Computed values

SrS, (001) film, about 9 Å thick / DFT (LDA) / theoretical smallest direct gap 2.305 eV
O3 Rh2(0001) surface (R-3c), 9.4 Å thick layer / DFT-HSE06 / theoretical smallest direct gap 1.944 eV; vs experiment: bulk O3 Rh2 (III, Pbca): band gap = 1.2 eV
GaSe (P-6m2), sheet, 1 layer / HSE06@PBE / theoretical smallest direct gap 2.959 eV; vs experiment: bulk GaSe (2H epsilon layered hexagonal, P-6m2): smallest direct gap = 2.02 eV (300 K, optical absorption)
baddeleyite-type HfO$_{2}$(010) surface, 10.3 Å thick layer / DFT-PBE / theoretical smallest direct gap 1.761 eV; vs experiment: bulk HfO2 (monoclinic, P21/c): smallest direct gap = 5.61 eV (powder, 300 K, diffuse reflectance)